DFT results

Al4Ca (I4/mmm, No. 139)
functional: r2SCAN, from the optical spectrum
free-carrier plasma energy: 4.62 eV

AlB2-type MgB2 (P6/mmm)
functional: r2SCAN, from the optical spectrum
free-carrier plasma energy: 7.10 eV
measured: plasma energy 6.3 eV (in the basal plane, 295 K, ellipsometry and reflectivity)

Ca2BrF2 (P4/nmm, No. 129)
functional: r2SCAN, from the optical spectrum
free-carrier plasma energy: 2.30 eV

SrGe3 (Pm-3m, No. 221)
functional: r2SCAN, from the optical spectrum
free-carrier plasma energy: 4.83 eV

Na3SbF2 (P-3m1, No. 164), wavelength: 633, thickness: 10
functional: r2SCAN, from the optical spectrum
free-carrier plasma energy: 5.20 eV

Mg7Sr2LiP2 (P4/nmm, No. 129), wavelength: 532, thickness: 10
functional: PBEsol, from the optical spectrum
free-carrier plasma energy: 4.00 eV

Sn2Cu2Ba (C2/m, No. 12)
functional: r2SCAN, from the optical spectrum
free-carrier plasma energy: 3.97 eV

Ni2SrKN2 (Pmmm, No. 47), wavelength: 633, thickness: 10
functional: r2SCAN+rVV10, from the optical spectrum
free-carrier plasma energy: 4.66 eV

GaTi2N MAX phase
functional: r2SCAN, from the optical spectrum
free-carrier plasma energy: 3.77 eV

ordered Ta0.5Nb0.5S2 (P-6m2, No. 187)
functional: r2SCAN+rVV10, from the optical spectrum
free-carrier plasma energy: 1.97 eV

SnGaBa (P6_3/mmc, No. 194), wavelength: 1064, thickness: 10
functional: PBEsol, from the optical spectrum
free-carrier plasma energy: 3.86 eV

Al2Pd2Sr (I4/mmm, No. 139)
functional: r2SCAN, from the optical spectrum
free-carrier plasma energy: 5.68 eV

ZnCaP2 (P4/mmm, No. 123)
functional: r2SCAN, from the optical spectrum
free-carrier plasma energy: 4.63 eV

GaMgLi (P6_3/mmc, No. 194)
functional: r2SCAN, from the optical spectrum
free-carrier plasma energy: 6.64 eV

Ir12Ba7B12 (R-3m, No. 166)
functional: r2SCAN, from the optical spectrum
free-carrier plasma energy: 1.64 eV

cubic Heusler InPt2Lu
functional: r2SCAN, from the optical spectrum
free-carrier plasma energy: 6.88 eV